compound & symmetry & system & theory & remark & result & experiment \\
\hline
LaSc2Ga4 (100) & Immm, no. 71 & 8.1 Å thin film & DFT-HSE06 & doubtful: it includes the strain energy of another functional's geometry & surface energy γ 1.39 J m⁻² & - \\
Ca2SiS4 & Ama2, no. 40 & neutral oxygen interstitial defect (O_i), 28 atoms/cell & DFT-r2SCAN & - & calculated maximum gap around the Fermi energy 2.964 eV; calculated E_gap (HOMO-LUMO) 2.964 eV & - \\
Ta4AlSi (100) & I422, no. 97 & 6.2 Å thin film & DFT-r2SCAN & - & average nearest-neighbor distance ⟨dNN⟩ 2.574 angstrom; geometric slab thickness excluding atomic radii 4.368 angstrom; shortest nearest-neighbor distance 2.544 angstrom & - \\
SnHgS2 (11-20) & P-3m1, no. 164 & 5.4 Å thin film & DFT-r2SCAN & - & conduction band minimum below the vacuum level 4.48 eV & - \\
WAl & P4/nmm & (110) surface, 11.5 Å film & DFT-r2SCAN & - & surface energy γ 2.11 J m⁻² & - \\
BaTa2O6 & P-31m & Ru substituting for Ta, 25% Ru & LAK & - & cell spin magnetic moment 3 μ_B; highest spin moment of any atom 2.227 μ_B & - \\
La3Rh2PtSn3 & P-62m, no. 189 & - & DFT-r2SCAN & - & a 7.584 angstrom; lattice parameter c 4.205 angstrom; density 9.305 g/cm3; average nearest-neighbor distance ⟨dNN⟩ 2.935 angstrom; shortest nearest-neighbor distance 2.831 angstrom & - \\
Mg14NiSn & Amm2, no. 38 & - & DFT-r2SCAN & - & a 9.981 angstrom; b lattice parameter 6.315 angstrom; lattice parameter c 10.79 angstrom & - \\
Sc2Pt4AlSi3 & P-4m2 & neutral Si-on-Sc antisite, 40-atom cell & DFT-PBEsol & - & D(E) averaged from about 0.4 eV below to about 0.4 eV above EF 0.494 states/eV per atom & - \\
Nb4O5 & P42/nmc & As substituting for O (site 2 of 2), 1 in 20 & DFT-HSE06 & doubtful: it includes the strain energy of another functional's geometry & substitution energy E_sub 7.18 eV & - \\
Sc2O (101) & I41/amd, no. 141 & 11.9 Å thin film & SCAN+rVV10 & - & work function φ 3.22 eV & - \\
Zr3Fe2Ir & P4/mmm, no. 123 & - & HISS & - & D(E) averaged from about 0.2 eV below to about 0.2 eV above EF 0.410 states/eV per atom; spin polarization ratio near the Fermi energy -23.77 %; highest spin moment of any atom 2.737 μ_B & - \\
BeH2 & I-42d, no. 122 & neutral fluorine interstitial defect (F_i), 48 atoms/cell & HLE17 & - & calculated maximum gap around the Fermi energy 3.633 eV; calculated E_gap (HOMO-LUMO) 0.000 eV & - \\
MgHf2Zr & P4mm, no. 99 & - & PET-OMAD-S (machine-learned potential) & without LO-TO splitting & top zone-centre optical mode 222 cm⁻¹ & - \\
Nb4ZnSnC2 & P-6m2 & Cd substituting for Zn, 1 in 4 & DFT-r2SCAN & - & substitution energy E_sub 0.22 eV & - \\
Hf2SeTe3 & P-3m1, no. 164 & - & rev-vdW-DF2 & - & C44 12.23 GPa; Voigt-Reuss-Hill Poisson ratio ν_VRH 0.196 & - \\
RuPt4Pd3 & I4/mmm, no. 139 & neutral palladium-site vacancy (V_Pd) (next to 8 Pt and 4 Ru), 32 atoms/cell & DFT-PBEsol & - & D(E) averaged from about 0.4 eV below to about 0.4 eV above EF 1.356 states/eV per atom & - \\
FeGe2 & I4/mcm & - & DFT-HSE06 & - & D(E) averaged from about 0.4 eV below to about 0.4 eV above EF 0.259 states/eV per atom; spin polarization ratio near the Fermi energy 22.78 %; highest spin moment of any atom 2.687 μ_B & ordered moment 1.2 μB (tetragonal Al2Cu type, for Fe) \\
W7Mo & Im-3m, no. 229 & neutral molybdenum-site vacancy (V_Mo), supercell of 32 atoms, under tungsten-rich conditions & DFT-r2SCAN & doubtful & defect formation energy 3.62 eV & - \\
W3SeS4Te & Cm, no. 8 & - & PET-OMat-S+D3(BJ) (machine-learned potential) & - & V/N 19.3 Å^3/atom & - \\
Ir2Rh (0001) & P-3m1, no. 164 & 6.6 Å thin film & TM & doubtful: it includes the strain energy of another functional's geometry & surface energy γ 2.90 J m⁻² & - \\
rock-salt PbTe (110) & - & 11.4 Å thin film & DFT-r2SCAN & - & calculated bandgap 0.51 eV & bulk PbTe (rock-salt, Fm-3m): band gap 0.3 eV \\
Hf3Fe2Ni & P4/mmm, no. 123 & platinum-for-nickel substitution (Pt_Ni), substitution level 1/4 & DFT-PBEsol & - & substitution energy E_sub -1.03 eV & - \\
RuO2 & P42/mnm & - & DFT-r2SCAN & - & formation enthalpy -1.18 eV per atom & formation enthalpy -72.8 kcal/mol, or -1.05 eV/atom (298 K) \\
NiAgCu3 & Cm, no. 8 & - & PET-OMat-S (machine-learned potential) & - & V/N 12.8 Å^3/atom & - \\
SnGe2SiSe7S & P1, no. 1 & - & PET-OMat-S (machine-learned potential) & - & formation enthalpy -0.33 eV per atom & - \\
Rb4K2AsP & C2/m, no. 12 & - & DFT-PBEsol & - & calculated bandgap 0.00 eV & - \\
Zr2GeSiO8 & C2, no. 5 & - & DFT-PBEsol & - & density 2.342 g/cm3; average nearest-neighbor distance ⟨dNN⟩ 1.727 angstrom; a 8.346 angstrom; b lattice parameter 8.357 angstrom; lattice parameter c 8.359 angstrom; conventional unit cell angle β 90.07 ° & - \\
Ta3Au2 & I4/mmm & (001) surface, 7.6 Å film & DFT-PBEsol & - & calculated bandgap 0.00 eV & - \\
Sc5Si3 & P63/mcm, no. 193 & rhodium-for-scandium substitution (Rh_Sc) (8-fold site), substitution level 1/20 & DFT-HSE06 & doubtful: it includes the strain energy of another functional's geometry & substitution energy E_sub 0.09 eV & - \\
La3TlC & Pm-3m, no. 221 & neutral lanthanum interstitial (La_i), 35 atoms/cell & DFT-PBEsol & - & D(E) averaged from about 0.4 eV below to about 0.4 eV above EF 0.699 states/eV per atom & - \\
YbCuSb2 & - & (100) slab, around 13 Å in thickness & DFT-HSE06 & - & calculated bandgap 0.00 eV & - \\